Computed values

r2SCAN gives Ag<sub>4</sub>PdCa<sub>5</sub> (P4/mmm, #123) a V/N of 24.2 Å³ per atom.
r2SCAN gives Mg<sub>2</sub>Sr<sub>3</sub>Ba (P4/mmm, #123) a V/N of 45.0 Å³ per atom.
r2SCAN gives IrY<sub>2</sub> (Pnma, #62) a V/N of 24.5 Å³ per atom.
r²SCAN+U+rVV10 predicts that CrSbF<sub>10</sub> (P2<sub>1</sub>/c, #14) has a V/N of 12.9 Å³ per atom.
r²SCAN+U+rVV10 predicts that MnBiLiBr<sub>6</sub> (P-31c, #163) has a V/N of 28.5 Å³ per atom.
r2SCAN gives SnZnKCs (P2<sub>1</sub>/m, #11) a V/N of 39.2 Å³ per atom.
r²SCAN+rVV10 predicts that PdCu<sub>2</sub>Br<sub>8</sub> (C2/m, #12) has a V/N of 28.7 Å³ per atom.
r2SCAN predicts that Mo<sub>2</sub>NbTa<sub>3</sub> (P4/mmm, #123) has a V/N of 17.1 Å³ per atom.
r2SCAN predicts that Mo<sub>3</sub>ThK<sub>2</sub>O<sub>12</sub> (C2/c, #15) has a V/N of 15.4 Å³ per atom. As measured, Mo3ThK2O12 (C2/c) has a volume of 15.38 Å³/atom (293 K, diffraction).
r2SCAN predicts that Ir<sub>3</sub>MgB<sub>2</sub> (P6/mmm, #191) has a V/N of 12.8 Å³ per atom.
r2SCAN predicts that Nb<sub>2</sub>LaFr<sub>3</sub>O<sub>8</sub> (P-3m1, #164) has a V/N of 22.5 Å³ per atom.
r2SCAN predicts that hcp Cs has a V/N of 124.5 Å³ per atom. Experiment gives Cs (Im-3m) a volume of 111.66 Å³/atom (78 K, diffraction).
r²SCAN+U predicts that Pr2CoPtO6 (P21/c) has a V/N of 12.5 Å³ per atom.
r2SCAN predicts that Zr<sub>3</sub>AgS<sub>6</sub> (R-3, #148) has a V/N of 22.3 Å³ per atom.
r2SCAN gives PdZnCuF<sub>6</sub> (P-31c, #163) a V/N of 12.2 Å³ per atom.
r²SCAN+rVV10 gives Pt<sub>2</sub>FrSe<sub>3</sub> (R-3m, #166) a V/N of 28.6 Å³ per atom.
r2SCAN predicts that Co<sub>5</sub>ErP<sub>3</sub> (Pnma, #62) has a V/N of 11.9 Å³ per atom.
r2SCAN predicts that SnIn<sub>4</sub>Zn<sub>3</sub>Ba<sub>2</sub> (P-4m2, #115) has a V/N of 26.7 Å³ per atom.
r²SCAN+rVV10 predicts that Rb3Np3ZrS8 (R-3m) has a V/N of 29.2 Å³ per atom.
r²SCAN+rVV10 predicts that AmCl<sub>5</sub> (P-1, #2) has a V/N of 26.7 Å³ per atom.
r²SCAN+rVV10 gives PtH<sub>2</sub>Br<sub>4</sub> (P-1, #2) a V/N of 23.2 Å³ per atom.
r²SCAN+U gives Mn6TiO12 (P-1) a V/N of 10.1 Å³ per atom.
r2SCAN predicts that PuSc<sub>6</sub>O<sub>12</sub> (R-3, #148) has a V/N of 11.8 Å³ per atom.
r2SCAN gives Bi<sub>2</sub>Ni (C2/m, #12) a V/N of 24.1 Å³ per atom.
r2SCAN predicts that Rb<sub>2</sub>Lu<sub>2</sub>Te<sub>6</sub>O<sub>16</sub> (P-1, #2) has a V/N of 18.5 Å³ per atom.
r2SCAN predicts that AlNiSc<sub>4</sub> (F-43m, #216) has a V/N of 20.2 Å³ per atom.
r2SCAN predicts that BaNi2Cu3 (Cmcm) has a V/N of 16.5 Å³ per atom.
r2SCAN gives Sc2Au3In (P-3m1) a V/N of 19.3 Å³ per atom.
r2SCAN gives MoV<sub>6</sub>Ge<sub>2</sub> (C2/m, #12) a V/N of 13.7 Å³ per atom.
r2SCAN gives Al<sub>2</sub>Zn<sub>5</sub>S<sub>8</sub> (I-4m2, #119) a V/N of 20.1 Å³ per atom.
r²SCAN+rVV10 predicts that Pa<sub>3</sub>Ba<sub>4</sub>LiS<sub>12</sub> (Im-3m, #229) has a V/N of 27.7 Å³ per atom.
r2SCAN predicts that Co5Zn2SiB2 (P4/mbm) has a V/N of 9.8 Å³ per atom.